DFT results

1. AsGaInSb [Pmm2]: PBE density 5.303 g/cm³, mean distance to the nearest neighbour 2.627 Å, lattice constant a 4.360 Å, lattice constant b 4.392 Å, lattice constant c 6.234 Å, mean distance from the As site to its 4 nearest neighbours 2.629 Å
2. ordered MoS1.5Se0.5, freestanding sheet, -1.5% uniaxial strain along the shortest lattice vector: Stillinger-Weber (force field) energy relative to the unstrained cell 2.002 meV/atom, uniaxial stress, positive in tension -1.486 N/m
3. Tl3BrI2 [P4/mmm]: PBE (remark: doubtful) mean electron effective mass 0.32 electron masses
4. NiPd3Pt4Si8 [Pm], biaxially strained by +1% in the (001) plane: PBEsol density of states within about 0.4 eV of the Fermi level 0.269 states/eV per atom, mean in-plane stress, positive in tension 2.887 GPa
5. alpha-O3W [P4/nmm]: PET-MAD-S 1.6 (machine-learned potential) shear modulus (Hill average) 85.61 GPa, Young's modulus (Hill average) 215.0 GPa, energy relative to the P6/mmm structure -31.42 meV/atom, Poisson's ratio (Hill average) 0.256, longitudinal speed of sound in a polycrystal 6.133 km/s, transverse speed of sound in a polycrystal 3.515 km/s
6. ordered Sc0.25Al0.75N [P-43m]: PBEsol computed band gap 3.16 eV
7. L12 Ni3Ti [Pm-3m]: EAM (force field) longitudinal speed of sound in a polycrystal 5.385 km/s, transverse speed of sound in a polycrystal 2.806 km/s, elastic Debye temperature 406.1 K
8. Zn2SnSiO6 [R3], +3% biaxial strain in the (11-20) plane, other dimensions held: r2SCAN mean electron effective mass 0.25 electron masses
9. BaSbCl [Cc], +0.5% uniaxial strain along [010]: SevenNet-0+D3(BJ) (machine-learned potential) (remark: doubtful: it relaxed to a cell whose proportions differ from the given one's by over 8%) energy relative to the unstrained cell 0.024 meV/atom, uniaxial stress, positive in tension 0.031 GPa
10. F6HfK2 [C2/c]: PET-OMAD-S (machine-learned potential) volume 14.2 Å³ per atom
11. Ga2S2Te [I4_1md], biaxially strained by +3.6% in the (001) plane: HSE06@PBE computed band gap 2.92 eV
12. rhombohedral AlLaO3, 6 GPa: HSE06 computed band gap 5.48 eV [measured: AlLaO3 (perovskite, R-3c) at ambient pressure: band gap = 5.6 eV]
13. ZrO2 [P42/nmc], +1% biaxial strain in the (110) plane: PBEsol lattice constant a 3.597 Å, lattice constant c 5.228 Å, density 6.050 g/cm³, mean distance to the nearest neighbour 2.076 Å, shortest distance from Zr to its first shell of neighbours 2.076 Å, longest distance from Zr to its first shell of neighbours 2.076 Å [measured: unstrained ZrO2 (tetragonal, P42/nmc): a = 5.11 Å (face-centred fluorite-type cell), density = 6.09 g/cm³ (ceramic, Y2O3-stabilised)]
14. MoTe2, sheet, -2% uniaxial strain in its plane, at right angles to a shortest lattice vector: PBE (remark: doubtful) density of states within about 0.2 eV of the Fermi level 0.160 states/eV per atom
15. L10 MnPd: PBEsol (remark: not the ground state) net magnetic moment 2.20 μB per atom
16. HfMg2O6Ti [R3]: PBEsol density 5.727 g/cm³, mean distance to the nearest neighbour 1.966 Å, lattice constant a 5.172 Å, lattice constant c 13.93 Å, mean distance from the Hf site to its 6 nearest neighbours 2.080 Å
17. GeSi3O8 [Pmmm], at 10 GPa: GLLB-SC computed band gap 6.99 eV
18. C2Ti3 [P6_3/mmc], 8 GPa: SevenNet-0 (machine-learned potential) volume 11.9 Å³ per atom
19. CaHf2O6Sr [P4/mmm]: PW91 volume 14.0 Å³ per atom
20. GeTe3Zn2 [P3m1]: LDA lowest optical phonon at the zone centre (negative if imaginary) 11.16 cm⁻¹
21. Cd2IP, freestanding sheet: PBE electron affinity 3.68 eV
22. La3TaO7 [Cmmm], -1% biaxial strain in the (001) plane: HSE06@PBE computed smallest direct gap 5.493 eV [measured: unstrained La3TaO7 (orthorhombic weberite, Cmcm): band gap = 4.6 eV]
23. CoIr2Si6 [P-3m1], +1% [1-100] uniaxial strain: vdW-DF density of states within about 0.2 eV of the Fermi level 0.334 states/eV per atom
24. Ba2O6TiZr [Fm-3m]: rev-vdW-DF2 mean electron effective mass 0.58 electron masses
25. CaIn2Si2 [P4mm], biaxially strained by +1% in the (001) plane: PBE+D3 volume 27.9 Å³ per atom
26. Ti [Im-3m]: PBE volume 17.2 Å³ per atom [measured: volume = 17.68 Å³/atom (298 K, diffraction)]
27. AsLi3 [I4/mmm], constrained to the Li3Sb lattice: PBEsol mean distance to the nearest neighbour 2.818 Å, mean distance from the As site to its 8 nearest neighbours 2.818 Å
28. BrNZr, freestanding sheet, under an in-plane biaxial strain of +2%: HSE06 ionization potential 7.00 eV
29. 2H-CrSe2, biaxially strained by -1% in the (0001) plane: rev-vdW-DF2 computed band gap 0.67 eV [measured: CrSe2 (1H (trigonal prismatic) monolayer, P63/mmc): band gap = 0.75 eV (monolayer, film, nanostructure, scanning tunneling spectroscopy)]
30. Janus SSeSn: PBE+D3(BJ) lowest optical phonon at the zone centre (negative if imaginary) 142.5 cm⁻¹
31. HgS3SeZn3 [Pm]: PBE formation energy -0.72 eV per atom
32. ordered Sc0.6In0.4N [I4/mmm], +0.75% [001] uniaxial strain: PBE volume 12.2 Å³ per atom